Simulation summary

Task: estimate the r²SCAN+U result for Cs2FeBr6 (space group Fm-3m, cubic) (remark: the magnetic order is undecided).
Answer: net magnetic moment μ 0.45 μ_B/atom

Task: estimate the r²SCAN+U result for NiTcF6 (space group R-3).
Answer: net magnetic moment μ 0.12 μ_B/atom

Q: What does DFT-PBE give for LiBiS2 (space group I41/amd, tetragonal)?
A: The theoretical density is 5.31 g/cm3 and the cohesive energy of the solid is 3.30 eV/atom.

Task: estimate the DFT-r2SCAN result for SrMnSbAs (space group Imm2, orthorhombic).
Answer: volume 25.8 A^3/atom

Q: What does DFT-PBE give for Mn2Co4BeSi (space group P4/mmm, tetragonal)?
A: The volume is 10.6 A^3/atom.

Task: estimate the DFT-PBE result for LaHTe (space group P63/mmc, hexagonal).
Answer: calculated E_g 1.85 eV

Task: estimate the DFT-r2SCAN result for BaZn2P2 (space group P63/mmc).
Answer: formation enthalpy -0.58 eV/atom

Task: estimate the a Pourbaix diagram (PBE, with tabulated energies of ions and oxides) result for laurionite-type Pb(OH)I (pH: 5 9, window: concentration).
Answer: highest energy above the Pourbaix hull in the window pH 5 to 9, 0.6 V to 1 V 0.05 eV/atom, peak dissolved plus gaseous atom fraction on an O- and H-free basis for 5 ≤ pH ≤ 9 and 0.6 ≤ E ≤ 1 V 100 %, volume ratio of oxygen-containing solid products to the parent phase at its least stable point within pH 5 to 9 and 0.6 to 1 V 0.0 and base-10 logarithm of the highest molal solubility between pH 5 and 9 and between 0.6 and 1 V -4.0

Measurements on Mg2SiO4 (Pnma) find a volume of 10.31 Å³/atom (77 K, diffraction).
Q: What does DFT-r2SCAN give for Mg2SiO4 (space group Imma)?
A: The volume is 9.6 A^3/atom.

Task: estimate the r²SCAN+U result for CrVF4 (space group P21/c, monoclinic).
Answer: volume 12.6 A^3/atom

In the lab, Ag3VO4 (C2/c) shows a volume of 14.55 Å³/atom (153 K, diffraction).
Q: What does r²SCAN+rVV10 give for beta-Ag3VO4?
A: The volume is 14.9 A^3/atom.

Q: What does DFT-HSE06 give for PbThF6 (space group P-6)?
A: The formation enthalpy is -3.60 eV/atom.

Q: What does r²SCAN+rVV10 give for YAuO2(SeO4) (space group P-1, triclinic)?
A: The volume is 13.9 A^3/atom.

Q: What does DD-r²SCANH with spin-orbit coupling give for NaSr2TcO6 (space group P21/c, monoclinic)?
A: The lowest direct band-to-band transition energy minus band gap in DD-r2SCANH is 0.10 eV.

Task: estimate the DFT-r2SCAN result for PaMnSi3 (space group I4mm, tetragonal) (remark: the magnetic order is undecided).
Answer: net magnetic moment μ 0.00 μ_B/atom

Task: estimate the PBE+U result for FeRhO3 (space group P63/mmc, hexagonal).
Answer: highest magnetic moment on any atom 3.60 μB, μ_0M 0.00 T and magnetic energy difference ΔE = E_other − E_FM (lowest-energy other order) -280 meV per magnetic atom

Q: What does a study of an altermagnet's splitting in HSE06 (with r²SCAN+U's k-mesh correction) give for FeOsO4 (space group P-421m) (remark: from a coarse k-mesh)?
A: The average altermagnetic spin splitting (HSE06) is 0.062 eV.

Q: What does DFT-r2SCAN give for Cs3IrO2 (space group P42/mnm, tetragonal)?
A: The calculated E_g is 1.33 eV.

Q: What does r²SCAN+D4 give for NbTeICl2 (space group P-1)?
A: The volume is 31.0 A^3/atom.

Task: estimate the DFT-PBE result for Nb7Ni6 μ phase.
Answer: net magnetic moment μ 0.00 μ_B/atom

Q: What does DFT-r2SCAN give for Sr2CoIrO6 (space group C2/m, monoclinic)?
A: The volume is 12.1 A^3/atom.

Task: estimate the DFT-r2SCAN result for DyAg2In (space group Fm-3m).
Answer: theoretical density 9.82 g/cm3, ΔE vs. competing phases -35 meV atom⁻¹ and total density of states (TDOS) at E_F 0.33 per eV per atom

Q: What does DFT-HSE06 give for CsCuCdTe2 (space group I-4m2)?
A: The calculated E_g^dir is 2.05 eV.

Task: estimate the DFT-PBE result for HfFe4Si2 (space group P42/mnm, tetragonal).
Answer: highest magnetic moment on any atom 1.45 μB, μ_0M 0.00 T, absolute DOS spin polarization at E_F 0.0 % and magnetic energy difference ΔE = E_other − E_FM (lowest-energy other order) -20 meV per magnetic atom

Q: What does r²SCAN+rVV10 give for Ba2VSb2 (space group Ibam, orthorhombic)?
A: The volume is 36.0 A^3/atom.

Task: estimate the r²SCAN+U result for Mn(BF4)F (space group Cmc21, orthorhombic).
Answer: volume 14.9 A^3/atom

Q: What does DFT-HSE06 give for NaGaH4 (space group I41/a, tetragonal)?
A: The calculated E_g is 4.90 eV.

Q: What does PBEsol with Hubbard-I f levels give for SmBiPo (space group P4/nmm, tetragonal)?
A: The calculated band gap in the Hubbard-I approximation (zero or set by a 4f level) is 0.0 eV.

Task: estimate the DFT-r2SCAN result for Cs3ScF6 (space group P21/c, monoclinic).
Answer: net magnetic moment μ 0.00 μ_B/atom

Q: What does r²SCAN+D4 give for Ge5Sb2Te5 (space group P3m1)?
A: The formation enthalpy is -0.03 eV/atom.

Q: What does DFT-r2SCAN give for GdScBe2Si2 (space group P-3m1, trigonal)?
A: The formation enthalpy is -0.64 eV/atom.

Task: estimate the DFT-r2SCAN result for PbZn3Ga2O8 (space group C2/m, monoclinic).
Answer: shear modulus G 69 GPa and modulus of elasticity in tension 183 GPa